Calculated properties

formula, space group, system, functional, remark, volume [Å³/atom], observed
RuTeF, No. 156, -, rVV10, -, 19.1, -
InB2P3, No. 156, -, PBEsol, -, 15.2, -
Mg3ZnO4, No. 65, -, PET-MAD-S 1.6 (machine-learned potential), -, 9.4, -
TlSe-type thallium indium ditelluride, -, external pressure of 1.5 GPa, PBEsol, -, 30.0, TlInTe2 (I4/mcm) at ambient pressure: volume 32.38 Å³/atom (diffraction)
Be2Cd2Se3S, No. 8, -, r2SCAN, -, 21.5, -
ScInS2, No. 160, (0001)-plane biaxial strain: -2.4%, r2SCAN, -, 21.9, -
Ta2W2Mo, No. 107, [100] axis strained uniaxially by +2%, HSE06, -, 16.6, -
MgSe (magnesium selenide), No. 36, -, MACE-MPA-0 (machine-learned potential), -, 27.1, -
Al3GaN2As2, No. 35, -, N12, -, 15.3, -
SbTe5, No. 10, (001)-plane biaxial strain: +2%, PET-OMAD-S (machine-learned potential), -, 31.4, -
HfZr2Co6Sn3, Immm, -, PBEsol, -, 14.8, -
BaCa2SeO6, No. 148, -, HSE06, -, 14.1, -
Hf3SiO8, Immm, -, LDA, -, 10.8, -
AlBNP, Pmc21, +3% biaxial strain in the (001) plane, r2SCAN, -, 12.0, -
eta-AuSn4, No. 68, [100] axis strained uniaxially by +3%, r2SCAN, -, 25.7, unstrained AuSn4 (Aea2): volume 24.84 Å³/atom (diffraction)
KLi2Sb, No. 160, -, PBEsol, -, 29.7, -
PbTe (lead telluride), No. 194, [11-20] axis strained uniaxially by -0.8%, LDA, -, 33.1, unstrained PbTe (Fm-3m): volume 33.73 Å³/atom (diffraction)
Mg5Pd, No. 189, -, PBEsol, -, 19.2, -
Ti2CuNi3Al2, No. 115, -, MACE-MPA-0 (machine-learned potential), -, 13.0, -
TiMo2Mn, F-43m, -, AM05, -, 14.0, -
SnSi3, R-3m, -, GFN1-xTB (tight binding), -, 24.1, -
RuNO2F6, No. 65, external pressure of 6 GPa, HSE06+D3(BJ), -, 11.2, -
BeCd4S5, No. 82, external pressure of 2 GPa, PET-OMAD-S (machine-learned potential), -, 21.5, -
CuAgZnSiS4, No. 82, -, PET-OMAD-S (machine-learned potential), -, 18.8, -
Ba4Zn, I4/m, -, HSE06, -, 52.5, -
Ca2MoO5, No. 5, external pressure of 3 GPa, HSEsol, -, 14.1, -
c-boron arsenide, -, [001] axis strained uniaxially by +3%, PBEsol, -, 13.9, unstrained BAs (F-43m): volume 13.63 Å³/atom (diffraction)
SrCaCl2Br2, No. 2, -, OFR2, -, 29.2, -
VAl, No. 65, -, PET-MAD-S 1.6 (machine-learned potential), -, 14.1, -
Ti2Ag5Au, No. 65, -, HSE06, doubtful, 17.7, -
TiPt2Se4Te2, No. 164, -, HSE06+D3(BJ), -, 21.3, -
MgCdHgZnO4, No. 8, -, PBEsol+D3(BJ), -, 13.8, -